Simulation summary

Compound; Symmetry; System; lab value; Theory; Remark; Result
Ru2Ga2Al; I4/mmm; -; -; r²SCAN; -; net moment 0.00 μB per atom
HgAs2O6; P-31m; -; -; r2SCAN+rVV10; -; "hole mass in the heaviest direction 1.30 mₑ; holes' distance to the next band at their edge 0.00 eV; electrons' least distance to the next band, among the states near their edge 3.88 eV; holes' least distance to the next band, among the states near their edge 0.00 eV; distance from the electrons' edge to the other spin's 0.00 eV; distance from the holes' edge to the other spin's 0.00 eV"
GaAlO3; R-3; -; -; time-dependent LDA; -; main peak of electron energy loss by TDDFT 24.6 eV
SrCaSi2P4; I-4; -; -; r2SCAN+rVV10; -; volume 22.0 Å³ per atom
SnS; P1; -; SnS (Pnma): volume 24.31 Å³/atom (diffraction); r²SCAN; -; volume 26.4 Å³ per atom
CdGeSiO5; C2/c; -; -; HSE06; -; volume 10.6 Å³ per atom
ScMgCd2; Fm-3m; -; -; r²SCAN; -; resistivity at 300 K 10.0 μΩ cm
Ra2ZrSe4; I4/mmm; gap: HSE06, wavelength: 589, thickness: 500; -; an independent-particle absorption spectrum (r2SCAN+rVV10, shifted to HSE06's gap); -; "calculated height of the onset of absorption above the band gap 0.16 eV; refractive index at 589 nm 3.32; birefringence at 589 nm 0.149"
half-Heusler ScRhTe; -; -; -; r2SCAN+rVV10; -; energy of formation -1.20 eV per atom
KLi2AlF6; Imm2; -; -; r2SCAN, of the electrons alone, at long wavelengths; -; "birefringence 0.008; refractive index 1.359"
Cs2Te; Pnma; -; band gap 3.3 eV; HSE06; -; calculated least direct gap 2.56 eV
TbNi2Pb; Fm-3m; -; -; r²SCAN; 4f levels left out; calculated band gap 0.00 eV
NaLiSO4; P63; -; NaLiSO4 (P31c): volume 11.83 Å³/atom (296 K, diffraction); r²SCAN; -; volume 12.8 Å³ per atom
Li17Nb3Rh2Te8; P4/nmm; -; -; PBEsol; -; "density 4.32 g/cm³; states at Fermi level 0.20 per eV per atom"
As2Te2S; R-3m; -; -; r2SCAN+D4; -; "density 5.63 g/cm³; energy above competing phases 35 meV/atom"
BeP2O4F4; C2; -; -; PBE0; -; net moment 0.00 μB per atom